Calculated properties

Ga<sub>5</sub>Pb in Cmmm by r2SCAN meta-GGA => ΔH<sub>f</sub> 0.19 eV/atom
YAuTe2 in P3m1 by r2SCAN+rVV10 => ΔH<sub>f</sub> -0.95 eV/atom
ScTi2N in Cmmm by r2SCAN meta-GGA => ΔH<sub>f</sub> -1.02 eV/atom
Mg<sub>2</sub>TeI<sub>2</sub> in R-3m by r2SCAN+rVV10 => ΔH<sub>f</sub> -1.12 eV/atom
HfS<sub>3</sub> in P2<sub>1</sub>/m by HSE06+D3 => ΔH<sub>f</sub> -1.41 eV/atom
ZrNi<sub>2</sub>Al<sub>5</sub> in I4/mmm by r2SCAN meta-GGA => ΔH<sub>f</sub> -0.62 eV/atom
ZnC2O4 in P21/c by r2SCAN meta-GGA => ΔH<sub>f</sub> -1.33 eV/atom [measured: formation enthalpy = -984.7 kJ/mol (powder)]
W<sub>3</sub>MoSe<sub>8</sub> in P-6m2 by r2SCAN+D4 => ΔH<sub>f</sub> -0.65 eV/atom
Mg<sub>2</sub>Mn<sub>3</sub>O<sub>8</sub> in P6<sub>3</sub>mc by r2SCAN+U => ΔH<sub>f</sub> -2.25 eV/atom
Pb<sub>2</sub>Ti<sub>3</sub>O<sub>8</sub> in C2/m by r2SCAN+rVV10 => ΔH<sub>f</sub> -2.74 eV/atom
FeSi17N24 in Pm by PBE0 => ΔH<sub>f</sub> -1.07 eV/atom
Mg<sub>3</sub>V<sub>2</sub>O<sub>8</sub> in C2/m by r2SCAN meta-GGA => ΔH<sub>f</sub> -2.84 eV/atom
Ba(SeCN)<sub>2</sub> in C2/c by HSE06 hybrid DFT => ΔH<sub>f</sub> -0.37 eV/atom
Ta<sub>18</sub>Ga<sub>6</sub>BC<sub>5</sub> in C2/m, without spin polarization by r2SCAN meta-GGA => ΔH<sub>f</sub> -0.55 eV/atom
GdP5 in P21/m by r2SCAN meta-GGA => ΔH<sub>f</sub> -0.64 eV/atom
ScGeSe in P4/nmm by r2SCAN+rVV10 => ΔH<sub>f</sub> -1.21 eV/atom
BaZnGa in P-6m2 by r2SCAN+rVV10 => ΔH<sub>f</sub> -0.36 eV/atom
GeSiTe<sub>3</sub> in P-1 by r2SCAN+rVV10 => ΔH<sub>f</sub> -0.03 eV/atom
Cs<sub>6</sub>OCl<sub>4</sub> in R-3c by r2SCAN meta-GGA => ΔH<sub>f</sub> -1.96 eV/atom
Y<sub>8</sub>Sc<sub>24</sub>N<sub>32</sub>Cl in C2, without spin polarization by r2SCAN meta-GGA => ΔH<sub>f</sub> -1.96 eV/atom
Hg3ZnTe4 in I-42m by r2SCAN+rVV10 => ΔH<sub>f</sub> -0.25 eV/atom
face-centered cubic Cd, without spin polarization by r2SCAN meta-GGA => ΔH<sub>f</sub> 0.03 eV/atom [measured: Cd (α): formation enthalpy = -0.14 kcal/mol (298 K, relative to γ-Cd)]
Cu2MgIn2S5 in C2221 by r2SCAN+rVV10 => ΔH<sub>f</sub> -0.83 eV/atom
LaMgRh in Pnma by r2SCAN meta-GGA => ΔH<sub>f</sub> -0.62 eV/atom